DFT results

- alpha-cristobalite silica in P41212, Si-site Ga, 1 in 8: DFT (PBE) a-axis lattice constant 5.158 Å, cell length c 7.113 Å, ⟨d⟩ from the doped site to its 4 NNs 1.836 Å, atomic volume change ΔΩ/Ω0 4.339 %
- AlIn3As2Sb2 in Fmm2: DFT (PBEsol) formation energy per atom -0.15 eV/atom
- cubic barium fluoride: hybrid DFT (HSE06) calculated direct band gap 8.640 eV [lab value: smallest direct gap = 11.0 eV (far-UV reflectance)]
- Al2NP in P3m1, P-site Ge, 1 in 9: DFT (r2SCAN) ΔE_sub 2.54 eV
- WTiC2 in R-3m: DFT (PBEsol) formation energy per atom -0.53 eV/atom
- trichromium silicide in Fm-3m, (110) surface plane, 8.0 Å film: DFT (r2SCAN) (remark: doubtful) work function 4.74 eV [lab value: Cr3Si (phase not stated): work function = 3.23 eV (1400 K, thermionic emission)]
- GaBSbP in I212121: PET-OMat-S (machine-learned potential) aggregate compressional wave velocity VP 5.558 km s⁻¹, vt (polycrystal) 3.237 km s⁻¹, Debye temperature derived from elastic moduli 398.4 K
- ZrO2, (001) film, about 14 Å thick: DFT (PBE) ionization potential (IP) 5.92 eV
- W2TiMoSi8 (tungsten titanium molybdenum silicide) in P-1: SCAN density of states within about 0.4 eV of the Fermi energy 0.273 states/eV per atom
- ZrHfO3Te in Pmm2, freestanding sheet, 2 layers: PET-OMat-S+D3(BJ) (machine-learned potential) energy of cleavage 0.49 J/m^2
- Ag-Al compound AgAl3 in P4/mmm, neutral Al vacancy (next to 12 Al), under -1% of biaxial strain in the (001) plane, 32-atom cell, Ag-rich: TPSS (remark: doubtful: it includes the strain energy of another functional's geometry) E_f 1.13 eV
- ordered Bi2Se2.5Te0.5 in C2/m: HSE06@PBE calculated energy gap 0.61 eV